First-principles data

- Mn$_3$Ge in I4/mmm, no. 139, +1% equibiaxial strain in (100): GGA-PBEsol (remark: not the ground state) lattice constant c 6.915 Å, density 8.502 g/cm³, mean distance to the nearest neighbour 2.502 Å, shortest distance from Mn to its first shell of neighbours 2.501 Å, longest distance from Mn to its first shell of neighbours 2.590 Å, strain normal to the (100) plane -1.270 % [observed: unstrained Mn3Ge (tetragonal D0_22 Heusler, I4/mmm): a = 3.816, c = 7.261 Å]
- Pd$_5$PtCu$_2$ in I4/mmm, no. 139: r2SCAN+SOC computed band gap 0.00 eV
- cubic BAs, +2% equibiaxial strain in (110): HSE computed band gap 1.71 eV [observed: unstrained BAs (zincblende, F-43m): band gap = 1.82 eV]
- Nb$_4$InC$_2$O in P$\bar{6}$m2, no. 187: HSE density of states within about 0.2 eV of the Fermi level 0.301 states/eV per atom
- FeO$_4$ in I$\bar{4}$2m, no. 121, at a pressure of 6 GPa: rVV10 (remark: without LO-TO splitting) highest zone-center phonon 946 cm-1
- LuBiO$_4$ in C2/c, no. 15: HSE density 9.758 g/cm³, mean distance to the nearest neighbour 2.059 Å, lattice constant a 7.190 Å, lattice constant b 11.02 Å, lattice constant c 5.187 Å, β of the conventional cell 132.1 °
- Cu$_3$Pt in R$\bar{3}$m, no. 166, keeping the Cu$_3$Ni lattice: vdW-DF-C09 density of states within about 0.2 eV of the Fermi level 0.362 states/eV per atom, mean Fermi velocity 7.739 10⁵ m/s
- TaPd$_5$ in Cmmm, no. 65, +2.4% equibiaxial strain in (010): r2SCAN+D3(BJ)+SOC computed band gap 0.00 eV